Calculated properties

SG4 gives intermetallic Sc$_2$CuIn (P4/mmm) an elastic Debye temperature θ$_D$ of 338.0 K.
optB86b-vdW predicts that D022 NbPd$_3$ (-1% (110) biaxial strain) has an average volume per atom of 15.1 Å³ per atom. As measured, unstrained NbPd3 (I4/mmm) has a volume of 15.01 Å³/atom (diffraction).
GGA-PBEsol gives Ti2PdAu3 (P4mm) (on the lattice of Zr2PdAu3) an electronic density of states near the Fermi level (within about 0.2 eV) of 0.668 states/eV per atom.
HSE predicts that cubic boron nitride (-1.5% strain applied along the [111] axis) has a calculated direct gap E$_g$,dir of 10.39 eV. Experimentally, BN (hexagonal (layered), P63/mmc) has a smallest direct gap of 6.42 eV (film, 300 K, photocurrent excitation spectroscopy).
r²SCAN predicts that Pb$_2$TeSe$_4$S$_2$ (C2) (remark: doubtful: it includes the strain energy of another functional's geometry) has a formation energy from the elements of -0.12 eV atom⁻¹.
vdW-DF2 predicts that Ca2Zn3S4Se (I-4m2) has an average volume per atom of 26.2 Å³ per atom.
GAM predicts that CaZn2TeO6 (R3) has an effective mass of electrons of 0.34 m_e.
AM05 gives body-centered cubic elemental potassium (-1% (001) biaxial strain) an electronic density of states near the Fermi level (within about 0.2 eV) of 0.753 states/eV per atom, an average v$_F$ of 8.252 10⁵ m/s, a strain energy of 0.172 meV per atom and an average of the two in-plane principal stresses (tension taken as positive) of -0.029 GPa.
DD-RSH-CAM predicts that ordered Cd$_{0.5}$Mg$_{0.5}$S$_{0.5}$Se$_{0.5}$ (Cm) has a calculated direct gap E$_g$,dir of 3.353 eV.
PBEsol+D3(BJ) gives InB$_3$Sb$_2$As$_2$ (Amm2) (-3% (001) biaxial strain) an electronic density of states near the Fermi level (within about 0.2 eV) of 0.196 states/eV per atom.
r²SCAN predicts that ordered In$_{0.5}$Al$_{0.5}$Ge (P4/mmm) has a formation energy from the elements of 0.28 eV atom⁻¹.
HSE06+D3(BJ) predicts that ordered Zr$_{0.5}$Ti$_{0.5}$SeTe (P3m1) (-1% strain applied along the [11$\bar{2}$0] axis) has a calculated E$_g$ of 0.00 eV.
PBEsol on HSE06 bands+SOC predicts that Ca2SSe (P-4m2) has a spherically averaged electron mobility μ$_n$ (300 K) of 70.33 cm2/V·s, an ab-plane electron mobility μ$_e$ at T = 300 K of 68.34 cm2/V·s and an electron mobility along the c axis at 300 K of 74.29 cm2/V·s.
r²SCAN predicts that La$_4$GeP (P4/mmm) has a ρ$_0$ × λ (∥ c) of 21.35 10⁻¹⁶ Ω m².
SevenNet-0 (machine-learned potential) predicts that AgAcPH (P4/nmm) (+1.2% shear deformation between [100] and [001]) has a strain energy of 0.363 meV per atom and a σ$_{shear}$ of 0.520 GPa.
r²SCAN gives Cs2AlH5 (P4/mmm) a calculated E$_g$ of 2.59 eV.
r2SCAN+rVV10 gives Au$_2$RuBr$_6$ (gold ruthenium bromide) (R$\bar{3}$) (cell parameters taken from Ag$_2$RuBr$_6$) a lowest zone-center optical phonon frequency (negative if imaginary) of -46.96 1/cm.
mBJ gives ordered Mg$_{0.75}$Zn$_{0.25}$O (P3m1) (-1% strain applied along the [0001] axis) a calculated E$_g$ of 3.91 eV.
G0W0+BSE predicts that β-cristobalite-type germanium oxide (I$\bar{4}$2d) has an E$_b$ (lowest direct exciton) of 1.158 eV, a lowest bright exciton energy of 5.944 eV and a BSE refractive index at 589 nm of 1.669. Experiment gives GeO2 (phase not stated) a refractive index of 2.016 (at 589 nm, 6-coordinate polymorph).
HSE12 gives SrPd$_2$SiP (I4mm) an electronic density of states near the Fermi level (within about 0.2 eV) of 0.302 states/eV per atom.
HSE predicts that intermetallic Au$_3$CuAg$_2$ (C2/m) has a calculated E$_g$ of 0.00 eV.
r²SCAN gives intermetallic Rb$_2$AuBi (Cmcm) an effective mass of electrons of 0.23 m_e.
HISS gives rhodium monoarsenide (P6$_3$/mmc) a calculated E$_g$ of 0.00 eV. When RhAs (B31, Pnma) is measured, the band gap is 0 eV (a metal, no gap).
r²SCAN gives intermetallic AgAuSn$_8$ (C222) a lowest zone-center optical phonon frequency (negative if imaginary) of 26.63 1/cm.
GGA-PBEsol gives Cd$_2$OSe (I$\bar{4}$2d) an average volume per atom of 21.2 Å³ per atom.
PBEsol+SOC predicts that LaAuGe (P-6m2) has an electronic density of states near the Fermi level (within about 0.2 eV) of 0.706 states/eV per atom.
r²SCAN gives Ba$_2$Zn$_2$SiAl (P$\bar{6}$m2) (cell parameters taken from Ba$_2$Zn$_2$SiSn) a ρ$_0$ × λ (∥ c) of 313.7 10⁻¹⁶ Ω m².
HISS predicts that Pd3Zn (Pm-3m) has a lowest zone-center optical phonon frequency (negative if imaginary) of 133.7 1/cm.
PET-OMAD-S (machine-learned potential) predicts that BiSb$_3$O$_8$ (C2) has an average volume per atom of 12.9 Å³ per atom.
PBE0 gives ordered AlP$_{0.4}$As$_{0.6}$ (I$\bar{4}$m2) a calculated direct gap E$_g$,dir of 2.906 eV.
GGA-PBEsol predicts that AlNbO4 (I-4m2) (-1% biaxial strain in the (001) plane) has a calculated E$_g$ of 1.74 eV.
GGA-PBEsol predicts that tin monoarsenide (P6$_3$/mmc) has a lowest zone-center optical phonon frequency (negative if imaginary) of 58.03 1/cm.